Calculated properties

Measurements on AgInSe2 (I-42d) find a highest zone-centre phonon of 219 cm⁻¹ (single crystal, polarised far-infrared reflectivity at room temperature). With PET-MAD-S 1.6 (machine-learned potential), we obtain for chalcopyrite AgInSe2 (remark: without LO-TO splitting) a highest Γ-point phonon frequency of 203 cm-1.
Calculations on the Ca-Zr-Pt compound CaZr2Pt2 (I4/mmm) with HISS (remark: without LO-TO splitting) yield a highest Γ-point phonon frequency of 236 cm-1.